First-principles data

Task: estimate the r2SCAN+U result for Li4Ni3F12 in P-1.
Answer: maximum magnetic moment on an individual atom 1.69 μB, μ_0M 0.00 T and energetic preference for ferromagnetism over the lowest-lying alternative ordering -8 meV per magnetic atom

Q: What does r2SCAN+U give for Li3V2O5 in P-1?
A: The maximum magnetic moment on an individual atom is 1.43 μB, the μ_0M is 0.00 T and the energetic preference for ferromagnetism over the lowest-lying alternative ordering is -9 meV per magnetic atom.

Q: What does r2SCAN+rVV10 give for Mn3Cr2N5 in Cmc21?
A: The maximum magnetic moment on an individual atom is 3.56 μB, the μ_0M is 0.00 T, the magnitude of the spin polarization at the Fermi level is 0.0 % and the energetic preference for ferromagnetism over the lowest-lying alternative ordering is -136.8 meV per magnetic atom.

Q: What does r2SCAN+U give for Al5CrO8(OH)2 in P1?
A: The maximum magnetic moment on an individual atom is 2.44 μB, the μ_0M is 0.00 T and the energetic preference for ferromagnetism over the lowest-lying alternative ordering is -1 meV per magnetic atom.

Q: What does HSE06 give for LiMnFeF6 in R3?
A: The maximum magnetic moment on an individual atom is 4.21 μB, the μ_0M is 0.00 T and the energetic preference for ferromagnetism over the lowest-lying alternative ordering is -83 meV per magnetic atom.

Q: What does r2SCAN give for EuAlH5 in P21?
A: The maximum magnetic moment on an individual atom is 6.68 μB, the μ_0M is 1.18 T and the energetic preference for ferromagnetism over the lowest-lying alternative ordering is 4 meV per magnetic atom.

Task: estimate the PBE result for Ca2FeP2 in Ibam.
Answer: maximum magnetic moment on an individual atom 2.59 μB, μ_0M 0.00 T, magnitude of the spin polarization at the Fermi level 0.0 % and energetic preference for ferromagnetism over the lowest-lying alternative ordering -31 meV per magnetic atom

Q: What does PBE give for ScVIr2 in I4/mmm?
A: The maximum magnetic moment on an individual atom is 1.08 μB, the μ_0M is 0.00 T, the magnitude of the spin polarization at the Fermi level is 0.0 % and the energetic preference for ferromagnetism over the lowest-lying alternative ordering is -40 meV per magnetic atom.

Measurements on MnTiO3 (R3c) find an ordered moment of 3.9 μB (for Mn, at 2 K, by neutron diffraction).
Q: What does r2SCAN+U give for manganese(II) titanate-II?
A: The maximum magnetic moment on an individual atom is 4.17 μB, the μ_0M is 0.00 T and the energetic preference for ferromagnetism over the lowest-lying alternative ordering is -21 meV per magnetic atom.

As measured, NbMnP (Pnma) has an ordered moment of 1.2 μB (orthorhombic Pnma, for Mn, earlier magnetic structure determination).
Q: What does r2SCAN give for NbMnP in Pnma?
A: The maximum magnetic moment on an individual atom is 2.48 μB, the μ_0M is 0.00 T, the magnitude of the spin polarization at the Fermi level is 0.0 % and the energetic preference for ferromagnetism over the lowest-lying alternative ordering is -95 meV per magnetic atom.

Task: estimate the r2SCAN result for La2Hg3Ga in P6/mmm.
Answer: maximum magnetic moment on an individual atom 0.09 μB, μ_0M 0.03 T, magnitude of the spin polarization at the Fermi level 15 % and energetic preference for ferromagnetism over the lowest-lying alternative ordering 4 meV per magnetic atom

Task: estimate the r2SCAN result for Eu2Ga3Si in P6/mmm.
Answer: maximum magnetic moment on an individual atom 6.84 μB, μ_0M 1.20 T, magnitude of the spin polarization at the Fermi level 54 % and energetic preference for ferromagnetism over the lowest-lying alternative ordering 5 meV per magnetic atom

Q: What does r2SCAN give for TlCuMnTe2 in Cc?
A: The maximum magnetic moment on an individual atom is 4.23 μB, the μ_0M is 0.00 T and the energetic preference for ferromagnetism over the lowest-lying alternative ordering is -105 meV per magnetic atom.

Q: What does r2SCAN give for L12 Fe3Ni in Pm-3m?
A: The maximum magnetic moment on an individual atom is 2.94 μB, the μ_0M is 2.29 T, the magnitude of the spin polarization at the Fermi level is 74 % and the energetic preference for ferromagnetism over the lowest-lying alternative ordering is 110 meV per magnetic atom.

Q: What does r2SCAN+U give for MnAs2O4 in P21?
A: The maximum magnetic moment on an individual atom is 4.07 μB, the μ_0M is 0.00 T and the energetic preference for ferromagnetism over the lowest-lying alternative ordering is -50 meV per magnetic atom.

Q: What does r2SCAN+U give for Bi2CoFeO6 in Cm?
A: The maximum magnetic moment on an individual atom is 3.73 μB, the μ_0M is 0.00 T and the energetic preference for ferromagnetism over the lowest-lying alternative ordering is -146 meV per magnetic atom.

Task: estimate the r2SCAN result for MnIrAs in Pnma.
Answer: maximum magnetic moment on an individual atom 3.97 μB, μ_0M 1.01 T, magnitude of the spin polarization at the Fermi level 4 % and energetic preference for ferromagnetism over the lowest-lying alternative ordering 47.5 meV per magnetic atom

Task: estimate the r2SCAN result for KCuF4 in P21/m.
Answer: maximum magnetic moment on an individual atom 1.23 μB and μ_0M 0.28 T

Q: What does r2SCAN give for FeCoAs in P-62m?
A: The maximum magnetic moment on an individual atom is 2.81 μB, the μ_0M is 0.00 T, the magnitude of the spin polarization at the Fermi level is 0.0 % and the energetic preference for ferromagnetism over the lowest-lying alternative ordering is -7 meV per magnetic atom.

Task: estimate the r2SCAN result for CuNiGa4S8 in C2.
Answer: maximum magnetic moment on an individual atom 1.37 μB, μ_0M 0.00 T and energetic preference for ferromagnetism over the lowest-lying alternative ordering -86 meV per magnetic atom

Task: estimate the r2SCAN result for MgCrF6 in R-3.
Answer: maximum magnetic moment on an individual atom 1.62 μB, μ_0M 0.24 T and energetic preference for ferromagnetism over the lowest-lying alternative ordering 1 meV per magnetic atom

Q: What does r2SCAN give for FeRuIr in Amm2?
A: The maximum magnetic moment on an individual atom is 2.98 μB and the energetic preference for ferromagnetism over the lowest-lying alternative ordering is -127 meV per magnetic atom.

Q: What does r2SCAN give for LiEuF3 in Pnma?
A: The maximum magnetic moment on an individual atom is 6.77 μB, the μ_0M is 1.38 T and the energetic preference for ferromagnetism over the lowest-lying alternative ordering is 1 meV per magnetic atom.

Q: What does r2SCAN give for AgP2O6 in Pmc21?
A: The maximum magnetic moment on an individual atom is 0.45 μB, the μ_0M is 0.00 T and the energetic preference for ferromagnetism over the lowest-lying alternative ordering is -81.2 meV per magnetic atom.

Task: estimate the r2SCAN+U result for NiFeOF3 in P-421m.
Answer: maximum magnetic moment on an individual atom 3.93 μB, μ_0M 0.00 T and energetic preference for ferromagnetism over the lowest-lying alternative ordering -107 meV per magnetic atom

In experiments on Rb2MnF5 (P4/mmm), the ordered moment is 3.3 μB (for Mn, neutron powder diffraction).
Task: estimate the r2SCAN+U result for Rb2MnF5 in Cmc21 (remark: the magnetic order is undecided).
Answer: maximum magnetic moment on an individual atom 3.28 μB, μ_0M 0.31 T and energetic preference for ferromagnetism over the lowest-lying alternative ordering 0.0 meV per magnetic atom

Q: What does r2SCAN+rVV10 give for Cr2UO6 in Fddd?
A: The maximum magnetic moment on an individual atom is 2.25 μB, the μ_0M is 0.00 T and the energetic preference for ferromagnetism over the lowest-lying alternative ordering is -98 meV per magnetic atom.

Measurements on MnSe2 (P-3m1) find a saturation moment per atom of 1.3 μB (monolayer, film, approximate, MBE-grown on GaSe-seeded GaAs). Measurements on MnSe2 (cubic, Pa-3) find an ordered moment of 5 μB (for Mn, 4.2 K).
Q: What does r2SCAN give for 1T-manganese diselenide in P-3m1 (remark: the magnetic order is undecided)?
A: The maximum magnetic moment on an individual atom is 3.31 μB, the μ_0M is 0.53 T, the magnitude of the spin polarization at the Fermi level is 99 % and the energetic preference for ferromagnetism over the lowest-lying alternative ordering is 4 meV per magnetic atom.

Task: estimate the r2SCAN+U result for cobalt tetrafluoride (CoF4) in Cmce.
Answer: maximum magnetic moment on an individual atom 2.26 μB, μ_0M 0.00 T and energetic preference for ferromagnetism over the lowest-lying alternative ordering -19.9 meV per magnetic atom

Task: estimate the r2SCAN+rVV10 result for Ba3CuO2F4 in P21/m (remark: the magnetic order is undecided).
Answer: maximum magnetic moment on an individual atom 0.57 μB, μ_0M 0.06 T and energetic preference for ferromagnetism over the lowest-lying alternative ordering 0.0 meV per magnetic atom

Q: What does PBE give for Ba3Ir2O9 in R-3m?
A: The maximum magnetic moment on an individual atom is 0.79 μB, the μ_0M is 0.00 T and the energetic preference for ferromagnetism over the lowest-lying alternative ordering is -117 meV per magnetic atom.

Experimentally, LiFe5O8 (P4332) has a saturation magnetisation of 0.39 T (saturation).
Task: estimate the r2SCAN+U result for lithium ferrite (LiFe5O8) in P63mc.
Answer: maximum magnetic moment on an individual atom 3.91 μB, μ_0M 0.40 T and energetic preference for ferromagnetism over the lowest-lying alternative ordering -192 meV per magnetic atom